Simulation summary

[PET-OMAD-S (machine-learned potential)] CoMn (Pmma), at 2 GPa: volume = 10 Å³ per atom
[SG4] TiNb (I4/mmm): volume = 17 Å³ per atom
[SevenNet-0+D3(BJ) (machine-learned potential)] GaAl2BP4 (P3m1), +1% biaxial strain in the (0001) plane: volume = 18 Å³ per atom
[hybrid DFT (HSE06)] CrRh (Pmma), at 4 GPa: volume = 12 Å³ per atom
[PET-OMat-S (machine-learned potential)] PtZnZr (P-62m): volume = 18 Å³ per atom
[r²SCAN+SOC] Zr2PtAl3 (Cmmm): volume = 18 Å³ per atom
[hybrid DFT (HSE06)] Cu2ZrSe3 (C2/m): volume = 21 Å³ per atom
[DFT (r2SCAN)] hcp elemental ruthenium (P63/mmc), -1% uniaxial deformation along [1-100]: volume = 13 Å³ per atom; vs expt.: unstrained Ru (P63/mmc): volume = 13.55 Å³/atom (diffraction)
[DFT-PBEsol] Y3Rh2In (P4/mmm): volume = 21 Å³ per atom
[MACE-MPA-0 (machine-learned potential)] Cs2AgCl7 (I4/mmm), +2.4% uniaxial strain along [001]: volume = 35 Å³ per atom
[DFT (r2SCAN)] Ag3Pt (Pm-3m), +1% uniaxial deformation along [001]: volume = 17 Å³ per atom
[vdW-DF-cx] Mo6RhAl (Pm-3): volume = 15 Å³ per atom
[DFT (r2SCAN)] Au3Pt (C2/m), +1.2% (001) biaxial strain: volume = 17 Å³ per atom
[hybrid DFT (HSE06)] Cl2FRb (P4/mmm), +0.5% uniaxial deformation along [100]: volume = 28 Å³ per atom
[AM05] GeHfO8Zr2 (I-42m): volume = 11 Å³ per atom
[r²SCAN+D3(BJ)-ATM] Ca6S3SeTe2 (C2): volume = 26 Å³ per atom